First-principles data

## YPdGaO₄ (I4mm)
MACE-MPA-0 (machine-learned potential) results
atomic volume: 13 Å³ per atom

## HfS2, sheet, +2.25% biaxial strain in its plane
DFT-PBEsol results
lowest optical phonon frequency at Γ (imaginary shown as negative): 150.4 cm-1

## Ca₃NiReSe₇ (I4mm)
DFT-r2SCAN results
electronic density of states near the Fermi level (within about 0.4 eV): 0.536 states/eV per atom

## Ba3ZrTi2O9 (P4mm)
DFT-HSE06 results
computed electronic band gap: 3.2 eV

## NaSbN₂ (R-3m)
GW (G₀W₀@PBE) results
computed electronic band gap: 2.6 eV

## Sr₂ZrHfO₆ (Amm2)
MACE-MPA-0 (machine-learned potential) results
remark: without LO-TO splitting
ω_max(Γ): 783 cm-1

## Ga₄PAsSb₂ (Cm), biaxially strained by +1.6% in the (001) plane, cell otherwise fixed
DFT-HSE06 results
computed electronic band gap: 0.9 eV

## InAl₂GaSe₆, sheet, in-plane εxx = εyy = +2.4%
DFT-PBE results
mean nearest-neighbor separation: 2.470 angstrom
distance between the outermost atomic planes: 6.127 angstrom
shortest In–neighbor distance in the first coordination shell: 2.679 angstrom
d_max from In to its first coordination shell: 2.775 angstrom

## Rb2CuCl4 (Cmce)
DFT-PBEsol results
net spin moment: 0.1 Bohr magnetons per atom

## FeCoPt (P3m1)
MACE-MPA-0 (machine-learned potential) results
remark: without LO-TO splitting
ω_max(Γ): 229 cm-1

## DyFeCo₄ (P-6m2), (0001) biaxial strain, ε = +1%
DFT-PBEsol results
lattice strain Δd/d0 of the (0001) planes: -0.835 %

## Y₂InN₃ (P-3m1)
DFT-r2SCAN results
remark: without LO-TO splitting
ω_max(Γ): 576 cm-1

## Hf₂RuNiSi₂ (R-3m)
PET-OMat-S (machine-learned potential) results
remark: without LO-TO splitting
ω_max(Γ): 287 cm-1

## AlB3N4 (Imm2), at 2 GPa
r2SCAN+D3(BJ)-ATM results
remark: doubtful
hole effective mass (harmonic mean over directions): 1.135 m₀

## ordered TiSe₀.₅S₀.₅ (Imm2), (100) biaxial strain, ε = -1.5%
DFT-PBEsol results
average vF: 2.344 10⁵ m/s

## theta-Al₂O₃
DFT (LDA) results
computed min. direct gap: 4.846 eV
experimental value: Al2O3 (R-3c): band gap = 8.8 eV